When the Cr-Pt-Ga compound CrPt2Ga (space group P4/mmm, #123) is calculated with DFT (LDA), the net magnetic moment is 0.00 μB per atom.
When rhodium palladium phosphide (RhPdP) (space group P4/nmm, #129) (lattice fixed to that of RhPdAs) is calculated with DFT (r2SCAN), the density of states within about 0.2 eV of the Fermi level is 0.190 states/eV per atom, the shear modulus (Hill average) is 36.21 GPa, the Young's modulus (Hill average) is 96.16 GPa, the elastic constant C11 is 164.5 GPa, the elastic constant C12 is 92.91 GPa and the elastic constant C13 is 33.05 GPa.
We ran hybrid DFT (HSE06) on X2-yttrium oxyorthosilicate (space group C2/c, #15) (biaxial ε_∥ = +1.5%, (010) plane) and found that its calculated smallest direct gap is 6.429 eV. Measurements on unstrained Y2SiO5 (C2/c) find an optical gap of 6.69 eV (8 K).
We ran PBEsol+D3(BJ) on CaCuOTe (space group P4/nmm, #129) and found that its formation energy is -1.15 eV per atom.